CdMg₂O₈Sn₅ (Pm) by PBE+D3(BJ) -> volume 17.1 Å³ per atom
Lu₃Sc₅Te (P6̄2m) by r2SCAN+SOC -> density of states within about 0.2 eV of the Fermi level 0.967 states/eV per atom
Nb₃O₈Zr (I4̄2m), -1.5% biaxial strain in the (110) plane by MACE-MPA-0 (machine-learned potential) -> volume 11.3 Å³ per atom
Ca₂LaO₆Ta (Pmm2) by DFT-PBE (remark: doubtful: it includes the strain energy of another functional's geometry) -> energy of formation -2.95 eV per atom
Ag₂As₂S₆Sn (P3̄) by DFT-PBE -> elastic constant C11 96.33 GPa, elastic constant C12 35.88 GPa, elastic constant C13 2.40 GPa, elastic constant C33 4.57 GPa, elastic constant C44 -0.59 GPa
TiO2 (P6222), -4.5% biaxial strain in the (11-20) plane, other dimensions held by DFT-PBEsol (remark: without LO-TO splitting) -> top optical phonon 1053 cm⁻¹ [measured: unstrained TiO2 (rutile, P42/mnm): highest zone-centre phonon = 826 cm⁻¹ (B2g, highest Raman-active mode)]
CCd₂Co₆N (P4/mmm) by SevenNet-0 (machine-learned potential) -> lowest optical phonon at the zone centre (negative if imaginary) 91.02 cm⁻¹
B12PbSn (P4/mmm) by PET-MAD-S 1.6 (machine-learned potential) -> lowest optical phonon at the zone centre (negative if imaginary) -58.96 cm⁻¹
PbSn (R-3m), +3% biaxial strain in the (10-10) plane by DFT-PBE (remark: doubtful) -> energy relative to the unstrained cell 1.944 meV/atom
CrO₃Ti (R3c) by DFT (LDA) -> net moment 0.40 μB per atom
HfZrO4 (P-4m2), +1% uniaxial strain along [001] by DFT-PBE -> mean electron mass 0.91 electron masses
MnSe₂Zn (P3m1), -2.4% biaxial strain in the (11-20) plane, other dimensions held by DFT-PBEsol -> net moment 1.25 μB per atom
4H-SiC (P63mc), started as P63mc (form 1) by Tersoff (force field) -> volume 10.1 Å³ per atom [measured: SiC (27-layer polytype, R3m): volume = 10.34 Å³/atom (diffraction)]
r-BN by r2SCAN+rVV10 -> bulk modulus 146 GPa [measured: bulk modulus = 33.4 GPa (rhombohedral, energy-dispersive XRD)]
Bi₃Ni₄Sb (P6̄m2) by MACE-MPA-0 (machine-learned potential) (remark: without LO-TO splitting) -> top optical phonon 208 cm⁻¹
face-centered cubic Au by DFT-PBE -> elastic constant C44 39.36 GPa, Poisson's ratio (Hill average) 0.421, longitudinal speed of sound in a polycrystal 3.103 km/s, transverse speed of sound in a polycrystal 1.148 km/s, elastic Debye temperature 147.5 K [measured: C44 = 42.6 GPa (single crystal, 300 K), Poisson's ratio = 0.42 (fcc, as drawn), longitudinal speed of sound = 3.24 km/s (polycrystal, 295 K), transverse speed of sound = 1200 m/s (293 K, hard-drawn), Debye temperature = 165 K (fcc)]
AlO₆TiY₂ (P4/mmm) by DFT (r2SCAN) -> density of states at the Fermi level 0.329 states/eV per atom
wurtzite AlP, -1% biaxial strain in the (0001) plane by GFN1-xTB (tight binding) (remark: without LO-TO splitting) -> top optical phonon 385 cm⁻¹
Al₄C₆Hf₃ (R3̄m) by DFT (r2SCAN) -> energy of formation -0.67 eV per atom
ordered Mg₀.₅Zn₀.₅F₂ (Cmmm) by RPBE -> volume 12.5 Å³ per atom
ordered Hf₀.₂₅Ti₀.₇₅O₂ (C222), at 4 GPa by GFN1-xTB (tight binding) (remark: doubtful) -> hole mass (harmonic mean over directions) 3.315 m_e
GeNi₄O₇ (P6₃) by DFT (r2SCAN) -> largest spin moment on one atom 1.640 μB
2H-WSSe (P63mc) by GFN1-xTB (tight binding) -> theoretical band gap 1.52 eV [measured: WSSe (P3m1): optical gap = 1.89 eV (film, 1 layer, 4 K, reflectance contrast and photoluminescence)]
ordered GaSe₀.₂₅S₀.₇₅ (P3m1) by PET-OMat-S+D3(BJ) (machine-learned potential) -> energy of formation -0.67 eV per atom
B₂SiV₅ (I4/mcm), +1% uniaxial strain along [110] by DFT (r2SCAN) -> lattice constant a 5.777 Å, lattice constant c 10.68 Å, density 5.677 g/cm³, mean distance to the nearest neighbour 2.179 Å, shortest distance from V to its first shell of neighbours 2.225 Å, longest distance from V to its first shell of neighbours 2.669 Å [measured: unstrained B2SiV5 (T2, I4/mcm): a = 5.81, c = 10.79 Å (X-ray powder diffraction)]
MgO₂Sn, two-dimensional crystal, -1% biaxial strain in its plane by DFT (r2SCAN) -> energy relative to the unstrained cell 1.109 meV/atom, mean in-plane stress, positive in tension -1.021 N/m
Al₂AsB₂N₃ (Cm) by DFT (r2SCAN) -> density of states within about 0.2 eV of the Fermi level 0.132 states/eV per atom
Dy₃EuSi₆Zn₅ (Cmc2₁) by PBE+U -> volume 19.8 Å³ per atom
LaAuGe (P63mc) by DFT-PBE -> volume 24.1 Å³ per atom [measured: volume = 23.45 Å³/atom (diffraction)]
HfGe2Si3N8 (Pm) by DFT-PBEsol -> volume 12.0 Å³ per atom
GeSi5C2 (R3m), -1% biaxial strain in the (0001) plane by DFT-PBEsol -> lattice constant a 3.266 Å, lattice constant c 36.73 Å, density 3.482 g/cm³, mean distance to the nearest neighbour 2.068 Å, shortest distance from C to its first shell of neighbours 1.903 Å, longest distance from C to its first shell of neighbours 1.994 Å
zinc blende InSb (F4̄3m), +2% uniaxial strain along [001], other dimensions held by HSE03 -> theoretical band gap 0.00 eV [measured: unstrained InSb (F-43m): band gap = 0.16 eV]